{"compound": "Zn3TeSe2", "space_group": "Cc", "method": "an optimally tuned hybrid (PBE-based)", "tuned SR EXX fraction [%]": 35.9, "Wannier spread Ω of the orbital used for tuning [Å²]": 3.43}
{"compound": "KGaSb4", "space_group": "Pnma, No. 62", "method": "DFT-r2SCAN", "mean atomic volume [A^3/atom]": 33.5}
{"compound": "CdZnSn2Sb4", "space_group": "I-4", "method": "HSE06+D3", "magnetic moment [μB/atom]": 0.00}
{"compound": "K2AgAu(110) surface", "space_group": "Cmcm, No. 63", "method": "DFT-r2SCAN", "work function φ [eV]": 1.79}
{"compound": "LaOS", "space_group": "Cmce, No. 64", "method": "DFT-r2SCAN", "mean atomic volume [A^3/atom]": 19.6, "expt.": "volume 19.43 Å³/atom (diffraction)"}
{"compound": "AgCdInSe3", "space_group": "Cm, No. 8", "method": "r2SCAN+rVV10", "mean atomic volume [A^3/atom]": 27.9}
{"compound": "Mg5Pd6Ag4Si16", "space_group": "F-43m, No. 216", "method": "DFT-r2SCAN", "ρ_calc [g cm⁻³]": 5.33, "energy relative to the most stable decomposition products [meV per atom]": 141, "cohesion energy [eV atom⁻¹]": 4.02, "Fermi-level density of states [per eV per atom]": 0.23}
{"compound": "MgGa2SiN4", "space_group": "Pmn2_1, No. 31", "system": "temperature: 300, carriers: electrons, doping: 19", "method": "r2SCAN's bands with HSE06's correction to the gap (with spin-orbit coupling)", "calculated E_g (with SOC) [eV]": 4.46}
{"compound": "wolframite-type magnesium tungsten oxide", "space_group": "P2/c, No. 13", "system": "temperature: 300, mass of: Mg, mass: 65.4", "method": "Boltzmann equation in r2SCAN+U, with Mg's mass set to 65.4", "directionally averaged κ_L at room temperature from the r2SCAN+U phonon BTE with one element's mass altered [W/mK]": 7.30, "κ_L along the highest-κ_L direction with one element's mass modified (BTE, r²SCAN+U, 300 K) [W/mK]": 10.04, "lowest directional κ_L at room temperature (r2SCAN+U, phonon BTE, one element's mass altered) [W/mK]": 5.11, "κ_L,max/κ_L,min at room temperature with the mass of one element modified (r²SCAN+U, BTE)": 1.97, "r2SCAN+U BTE mean phonon thermal conductivity κ_ph at room temperature with no isotope disorder and the mass of one element substituted [W/mK]": 7.38, "average frequency-normalised phonon broadening at room temperature from Boltzmann transport in r2SCAN+U with a modified mass for one element [%]": 1.60}
{"compound": "Ti6BN3", "space_group": "P2_1/m, No. 11", "method": "DFT-r2SCAN", "formation enthalpy [eV atom⁻¹]": -1.36}
{"compound": "V5B6", "space_group": "Cmmm", "method": "DFT-r2SCAN", "electron-phonon resistivity at room temperature along the direction of highest conductivity [μΩ·cm]": 10.92}
{"compound": "Cu2GaBSe4", "space_group": "I-4, No. 82", "method": "DFT-r2SCAN", "lattice thermal conductivity along the a axis at room temperature from the Boltzmann transport equation with r2SCAN [W/mK]": 5.19, "BTE-calculated b-direction phonon thermal conductivity κ_ph at room temperature in r2SCAN [W/mK]": 5.19, "lattice thermal conductivity along the c axis at room temperature (BTE, r2SCAN) [W/mK]": 5.70, "MFP below which phonons contribute 50% of κ_lat at room temperature (r²SCAN, BTE) [nm]": 115.4, "isotopically pure average lattice thermal conductivity at room temperature (r2SCAN, BTE) [W/mK]": 5.46, "Γ_4ph/Γ_total of heat-carrying phonons at room temperature (r2SCAN, BTE) [%]": 9.0}
{"compound": "monoclinic vanadium(III) oxide", "method": "r2SCAN+U", "frequency of the softest optical mode at the Brillouin-zone center [cm-1]": 221}
{"compound": "Na2Pd3Sn5", "space_group": "Pnma, No. 62", "method": "DFT-r2SCAN", "magnetic moment [μB/atom]": 0.00}
{"compound": "LaWBO6", "space_group": "P21", "method": "DFT-HSE06", "calculated band-gap energy [eV]": 5.58}
{"compound": "GaMoO4", "space_group": "I4_1md, No. 109", "method": "r2SCAN+U, with HSE06's ε∞", "maximum thickness-extensional electromechanical coupling k_t² [%]": 7.9, "maximum longitudinal piezoelectric voltage coefficient [mV m/N]": 41.4, "highest thin-film figure of merit for energy harvesting (e31,f²/ε) [GPa]": 2.9, "maximum thickness-shear electromechanical coupling coefficient k² [%]": 2.2}
{"compound": "tetragonal PbVO3", "method": "r2SCAN+U, with HSE06's ε∞", "top of the phonon spectrum at Γ with the LO–TO correction applied [cm-1]": 979, "maximum refractive index n over all polarization directions": 2.29}
{"compound": "Hg3CdTe4", "space_group": "P-43m", "method": "r2SCAN+rVV10", "remark": "without scattering by electrons", "lattice thermal conductivity along the a axis at room temperature from the Boltzmann transport equation with r2SCAN [W/mK]": 0.57, "BTE-calculated b-direction phonon thermal conductivity κ_ph at room temperature in r2SCAN [W/mK]": 0.57, "lattice thermal conductivity along the c axis at room temperature (BTE, r2SCAN) [W/mK]": 0.57, "isotopically pure average lattice thermal conductivity at room temperature (r2SCAN, BTE) [W/mK]": 0.57, "maximum directional lattice thermal conductivity at room temperature from the Boltzmann transport equation with r2SCAN [W/mK]": 0.57}
{"compound": "calcium pyrovanadate", "space_group": "P-1, No. 2", "method": "DFT-r2SCAN", "ρ_calc [g cm⁻³]": 3.38, "energy relative to the most stable decomposition products [meV per atom]": 20, "cohesion energy [eV atom⁻¹]": 6.03}
{"compound": "MnPd4", "space_group": "Cmmm, No. 65", "method": "r2SCAN, at 300 K with vibrations", "V(300 K) from r2SCAN with phonon contributions [A^3/atom]": 15.05}
{"compound": "Ruddlesden–Popper Ba3Zr2O7", "method": "r2SCANh", "electronic contribution to the dielectric constant": 4.06, "frequency of the softest optical mode at the Brillouin-zone center [cm-1]": 68, "top of the phonon spectrum at Γ with the LO–TO correction applied [cm-1]": 688}
{"compound": "TaMn3Pd12", "space_group": "I4/mmm, No. 139", "method": "DFT-r2SCAN", "maximum atomic magnetic moment μ_max [μB]": 4.21, "magnetization [T]": 0.00, "magnitude of the spin polarisation P at the Fermi energy [%]": 0.00, "energy by which FM order is favored over the best competing order [meV per magnetic atom]": -29}
{"compound": "Lu4SiSe3", "space_group": "I4/mmm, No. 139", "method": "DFT-r2SCAN", "mean interband contribution to Im ε between 800 and 2500 nm": 7.6, "average C_abs/V of a small sphere in water (λ = 700–1350 nm) [μm² per μm³]": 18.1, "average C_abs/V of a small sphere in water (λ = 400–700 nm) [μm² per μm³]": 15.2}
{"compound": "gallium vanadate", "space_group": "I-4, No. 82", "method": "DFT-HSE06", "calculated band-gap energy [eV]": 4.94}
{"compound": "HfNbN", "space_group": "P4/nmm, No. 129", "method": "DFT-r2SCAN", "G [GPa]": 119, "Young modulus [GPa]": 302}
{"compound": "Nb5Si2As", "space_group": "I4/mcm, No. 140", "method": "DFT-r2SCAN", "lowest principal value of ρ_e-ph at room temperature from r2SCAN with any correction for spin-orbit interaction [μΩ·cm]": 23.63}
{"compound": "gamma-barium pentafluoroaluminate(10-1) surface", "space_group": "P2_1, No. 4", "method": "r2SCAN+rVV10", "surface energy [J/m²]": 0.65}
{"compound": "SrPt3O6", "space_group": "Cmmm, No. 65", "method": "DFT-HSE06", "calculated min. direct gap [eV]": 0.95}
{"compound": "DyTaO4", "space_group": "P2/c", "system": "(010) surface", "method": "DFT-r2SCAN", "surface energy [J/m²]": 0.85}
{"compound": "MgHgTe2", "space_group": "R3m", "method": "AMSET without the carriers' screening of phonons (r2SCAN's bands fitted to HSE06's, with spin-orbit coupling)", "relative contribution of polar optical phonons to hole scattering in the pure crystal at 600 K [%]": 95, "p-type power factor anisotropy at 600 K (AMSET, best-axis peak over worst-axis value at the same doping)": 1.9, "p-type PF_max (AMSET, best axis, 600 K) [μW/(cm K²)]": 9.6, "electrical conductivity σ computed with AMSET for 10¹⁹ cm⁻³ hole doping at 600 K [S/cm]": 30, "AMSET-calculated mobility at 600 K for a hole concentration of 10¹⁹ cm⁻³ [cm² V⁻¹ s⁻¹]": 19}
{"compound": "Heusler Co2MnSi", "method": "r2SCAN+DMFT at 600 K with a fixed double counting", "DMFT power factor in the paramagnetic state at 600 K [μW/(cm K²)]": 3.7, "paramagnetic DMFT electronic thermal conductivity at 600 K [W/mK]": 9.3}
{"compound": "Pt3Au2(01-15) surface", "space_group": "R-3m, No. 166", "method": "DFT-r2SCAN", "surface energy [J/m²]": 1.32}